Calculated properties

With GGA-PBE, we obtain for the (110) surface plane of TiPtSi (space group F-43m, #216) (8.3 Å thick) (remark: doubtful: the gap is so narrow that the bands may be crossed or inverted) a calculated band gap of 0.1 eV.

With r²SCAN, we obtain for the (11-20) surface plane of ordered Sc0.75In0.25N (space group R-3m, #166) (6.4 Å thick) a calculated band gap of 1.2 eV.

Calculations on the (010) surface of CrF2 (space group P21/c) (4.6 Å film) with HSE yield a calculated band gap of 2.7 eV.

With PBE0+D3(BJ)-ATM, we obtain for the (11-20) surface plane of CaCdGeP2 (space group P63mc, #186) (7.9 Å thick) (remark: doubtful: the step to a band edge, which was taken from another method's bands, may not hold here) a calculated band gap of 0.9 eV.

Calculations on Na4SiGeSO5 (space group Cm) with PBEsol+D3(BJ) yield a calculated band gap of 2.7 eV.

With PBE+D3(BJ), we obtain for AgCuF4 (space group P21/c) a calculated band gap of 0.0 eV.

With r2SCAN+D3(BJ), we obtain for an isolated sheet of WAsBr (space group P63mc, #186) (3L) a calculated band gap of 0.0 eV.

With GGA-PBEsol, we obtain for ordered Sc0.6Ga0.4N (space group I4/mmm, #139) a calculated band gap of 0.4 eV.

Calculations on the (11-20) surface of Lu (space group P63/mmc) (5.2 Å film) with GGA-PBEsol yield a calculated band gap of 0.0 eV. Experimentally, bulk Lu (P63/mmc) has a band gap of 0 eV (a metal, no gap).

With LDA+SOC, we obtain for ordered W0.5Mo0.5Se2 (space group P-6m2, #187) a calculated band gap of 0.7 eV. When W0.5Mo0.5Se2 (monolayer, P63/mmc) is measured, the optical gap is 1.57 eV (monolayer, 300 K, photoluminescence).

Calculations on an isolated sheet of ordered MoSe1.5Te0.5 (space group Cm, #8) (1-layer-thick film) with HSE06@PBE yield a calculated band gap of 1.9 eV. When MoSe1.5Te0.5 (alloy, P63/mmc) is measured, the optical gap is 1.42 eV (1 layer, photoluminescence peak).

With DFT-LDA, we obtain for the (010) surface plane of GeSi2N4 (space group P21/m, #11) (7.4 Å thick) a calculated band gap of 1.0 eV.

Calculations on the (100) surface plane of Te5Se (space group C2, #5) (11.7 Å thick) with HSE06@PBE yield a calculated band gap of 1.0 eV.

With HSE06@PBE, we obtain for an isolated sheet of Mo3S4Se2 (space group Cm, #8) (2L) a calculated band gap of 1.6 eV.

With r²SCAN, we obtain for the (11-20) surface plane of RhCo (space group R-3m, #166) (7.8 Å thick) a calculated band gap of 0.0 eV.

With r²SCAN, we obtain for the (110) surface of IrRhAl2 (space group P4/mmm) (4.2 Å film) a calculated band gap of 0.0 eV.